Computed values

GW (G0W0@r2SCAN) predicts that TlI (Cmcm, orthorhombic) (start: r²SCAN) has a calculated band gap of 3.2 eV. Experiment gives TlI (Cmcm) a band gap of 2.8 eV.
GGA-PBE gives VMnLiF6 (P42nm, tetragonal) a calculated band gap of 0.3 eV.
r2SCAN+U predicts that K2MoCl6 (Fm-3m) has a calculated band gap of 1.2 eV.
HSE06 hybrid DFT gives ZrTiF6 (Fm-3m) a calculated band gap of 2.0 eV.
r2SCANh gives Cu2Li4Se3 (P-3m1, trigonal) a calculated band gap of 2.1 eV.
HSE06 hybrid DFT gives HgO (I41/acd, tetragonal) a calculated band gap of 2.8 eV. As measured, HgO (Pnma) has a band gap of 1.9 eV (powder).
HSE06+D3 gives InCuGeSe4 (I-4, tetragonal) a calculated band gap of 1.9 eV. Experiment gives InCuGeSe4 (tetragonal) a band gap of 1.23 eV.
HSE06 hybrid DFT predicts that NaVO2F2 (P21) has a calculated band gap of 3.9 eV.
HSE06 hybrid DFT predicts that Sc2LiNaO4 (Imma, orthorhombic) has a calculated band gap of 5.4 eV.
HSE06 hybrid DFT predicts that GaGeTe (P-3m1, trigonal) has a calculated band gap of 1.0 eV.
DD-r2SCANH with spin-orbit coupling predicts that RhKCs2F6 (Fm-3m, cubic) has a calculated band gap of 7.9 eV.
r2SCAN meta-GGA predicts that Au2P3 (C2/m, monoclinic) has a calculated band gap of 0.0 eV.